First-principles data

NbOI2 (C2), uniaxially strained by -3% along [001]; optB86b-vdW; calculated direct gap Eg,dir: 0.856 eV
Mg3As2 (Pn-3m), at the lattice parameters of Mg3P2; DFT-HSE06; calculated direct gap Eg,dir: 1.614 eV [measured: unstrained Mg3As2 (cubic, Ia-3): band gap 2.6 eV]
In3P2As (I-4m2); HSE06@PBE; calculated direct gap Eg,dir: 1.090 eV
SrAl2HfO6 (R32); HSE06@PBE; calculated direct gap Eg,dir: 5.506 eV
La2ScAlO6 (P4/mmm), on the lattice of La2FeAlO6; LAK; calculated direct gap Eg,dir: 3.825 eV
rutile GeO2 (P42/mnm), +1% (001) biaxial strain, out-of-plane dimension fixed; AM05; calculated direct gap Eg,dir: 0.727 eV [measured: unstrained GeO2 (rutile, P42/mnm): band gap 4.6 eV]
HfSiO4 (Ima2), uniaxially strained by +1% along [100]; HSE06@PBE; calculated direct gap Eg,dir: 6.163 eV
α-Si3N4 (P31c), under biaxial strain of -2.25% in the (0001) plane; GFN1-xTB (tight binding); calculated direct gap Eg,dir: 5.146 eV [measured: unstrained Si3N4 (P31c): optical gap 5.6 eV (powder, diffuse reflectance edge)]
Co3InSnS2 (R-3m); DFT-PBEsol (remark: doubtful: the gap is so narrow that the bands may be crossed or inverted); calculated direct gap Eg,dir: 0.359 eV
LaYO3 (P3m1), under biaxial strain of -2.4% in the (11-20) plane; B3LYP; calculated direct gap Eg,dir: 6.264 eV
ordered Ga0.5Al0.5N (Pmn21); GW (G0W0@PBEsol); calculated direct gap Eg,dir: 4.119 eV
SnGeSi4O12 (C2), -2.4% biaxial strain in the (001) plane; DFT-PBE; calculated direct gap Eg,dir: 3.892 eV
ordered LiBr0.75Cl0.25 (Pm-3m), +3.38% shear deformation between [001] and [110]; HSE06@PBE; calculated direct gap Eg,dir: 6.213 eV
columbite TiO2, under uniaxial strain of +1% in the [001] direction, other dimensions fixed; DFT (LDA); calculated direct gap Eg,dir: 2.612 eV [measured: unstrained TiO2 (anatase, I41/amd): smallest direct gap 3.5 eV]
WSeTe, two-dimensional crystal, biaxial strain ε∥ = +1.5%; DFT-HSE06; calculated direct gap Eg,dir: 1.590 eV
LuGaPAs (Pmm2), under biaxial strain of -0.8% in the (010) plane; PBE0@PBE; calculated direct gap Eg,dir: 2.137 eV